Computed values

full-Heusler Co2MnGa was studied in LAK, where its computed VBM–CBM gap equals 0.00 eV. Experiment gives it a band gap of 0 eV (a metal, no gap). Within HSE06, TiTaPdAl3 in Amm2, no. 38 is found to have a computed VBM–CBM gap of 0.00 eV. Within HSE06, In2SbP in P-4m2 is found to have a computed VBM–CBM gap of 0.36 eV. ZrNbC2 in R-3m, no. 166 was studied in r2SCAN, where its computed VBM–CBM gap equals 0.00 eV. Hf2Pb in I4/mmm was studied in r2SCAN, where its computed VBM–CBM gap equals 0.00 eV. Within LDA (VWN), HfS2 in C2/m is found to have a computed VBM–CBM gap of 0.95 eV. Experimentally, HfS2 (P-3m1) has a band gap of 1.96 eV. Within HSE06, Cu2CaGeTe4 in I-42m, no. 121 is found to have a computed VBM–CBM gap of 1.43 eV. Na2TaBiO6 in R3, no. 146 (+1.6% biaxial strain in the (0001) plane, other dimensions held) was studied in r2SCAN, where its computed VBM–CBM gap equals 1.50 eV.